When La2CrAlO6 [P4/mmm, #123] (lattice fixed to that of Ac2CrAlO6) is calculated with mTASK, the largest local spin magnetic moment μ_spin is 2.998 μ_B.
We ran r²SCAN on La2NiVO6 [R-3, #148] (remark: not the ground state) and found that its largest local spin magnetic moment μ_spin is 1.640 μ_B.
We ran HSE on Eu2STe [P4/mmm, #123] and found that its largest local spin magnetic moment μ_spin is 6.709 μ_B.
We ran LDA+U on V3PO7 [R3m] (spins 120° order) and found that its largest local spin magnetic moment μ_spin is 1.421 μ_B and its ΔE vs. the state converged from a ferromagnetic initial guess is 38.85 meV per V atom.
We ran r²SCAN on SrCu3Ge4O12 [Im-3, #204] and found that its largest local spin magnetic moment μ_spin is 0.660 μ_B.
We ran HSE on InFeB2O6 [R-3, #148] (uud state) and found that its largest local spin magnetic moment μ_spin is 4.284 μ_B and its energy difference E − E(ferromagnetic start) is -5.187 meV per Fe atom.
When SrCuNi2F8 [Cmmm] is calculated with HSE, the largest local spin magnetic moment μ_spin is 1.804 μ_B.
When NdNi4Cu [Cmmm, #65] ((001) biaxial strain, ε = -1.5%) is calculated with GGA-PBEsol, the largest local spin magnetic moment μ_spin is 2.874 μ_B and the mean in-plane stress (negative in compression) is -4.582 GPa.
When RbGdTe2 [R-3m] (on the lattice of RbCeTe2) is calculated with LDA+U+SOC, the largest local spin magnetic moment μ_spin is 6.852 μ_B and the maximum on-site orbital magnetic moment (absolute value) is 0.012 μ_B.
In experiments on unstrained PtMn (P4/mmm), the ordered moment is 4.3 μB (powder, for Mn, 295 K, neutron diffraction). When PtMn [P4/mmm, #123] ((100) biaxial strain, ε = +3%) is calculated with GGA-PBEsol, the largest local spin magnetic moment μ_spin is 3.625 μ_B, the elastic strain energy is 31.31 meV per atom and the mean in-plane stress (negative in compression) is 11.49 GPa.
When CdMnTe2 [Cm, #8] is calculated with TASK, the largest local spin magnetic moment μ_spin is 4.464 μ_B.
When Na2NiS2 [Ibam, #72] is calculated with HISS (remark: not the ground state; doubtful: it relaxed to a cell whose proportions differ from the given one's by over 8%), the largest local spin magnetic moment μ_spin is 1.605 μ_B.